DFT results

| crystal | symmetry | system | theory | calculated E_gap [eV] | experiment |
|---|---|---|---|---|---|
| Mn3Sn | P63/mmc | - | DFT-PBE | 0.00 | - |
| CuPt-ordered AlGaAs2 | R3m | (11-20) surface, 6.0 Å film | DFT-PBE | 0.24 | - |
| InPbAl4 | P2/m | - | DFT (LDA) | 0.00 | - |
| cristobalite-type BPO₄ | #82 | - | HSE06@PBE | 9.42 | - |
| wurtzite AlSb | P63mc | - | HSE06@PBE | 1.50 | AlSb (phase not stated): band gap = 1.6 eV (indirect, conduction minimum at X) |
| WMoS₄ | #51 | - | HSE06@PBE | 1.25 | WMoS4 (alloy, P63/mmc): band gap = 1.4 eV (photoluminescence at ambient conditions) |
| PdSeO3 | P21/m | sheet, 1 layer | HSE06@PBE | 2.58 | PdSeO3 (P21/m): optical gap = 2.71 eV (nanostructure, 2 layers, UV-vis absorption) |
| monoclinic HfO₂(010) surface | #14 | thickness t = 7.8 Å | PBE0@PBE | 4.13 | bulk HfO2 (monoclinic, P21/c): band gap = 5.7 eV |
| CuGaPCl | R3m | - | RPBE | 1.47 | - |
| RbWO3 | Pm-3m | - | DFT (r2SCAN) | 0.00 | - |
| RbGaF4 | I-4m2 | (100) surface, 7.4 Å film | HSE06@PBE | 7.45 | - |
| SnGe₅(112̄0) surface | #156 | slab thickness 6.3 Å, H-passivated | DFT-PBE | 0.96 | - |
| HfSn₂GeO₈ | #10 | - | HSE06@PBE | 3.30 | - |
| MgZnO2 | R3m | (11-20) surface, 6.5 Å film | DFT-PBE | 2.03 | Mg0.5Zn0.5O (alloy): band gap = 4.5 eV (film, metastable solid solution) |
| wurtzite AlN(101̄0) surface | - | thickness t = 10.8 Å | DFT (r2SCAN) | 3.18 | bulk AlN (P63mc): band gap = 6.0 eV (direct) |
| PbSi₂Ge₃(010) surface | #44 | thickness t = 12.2 Å | DFT (r2SCAN) | 0.00 | - |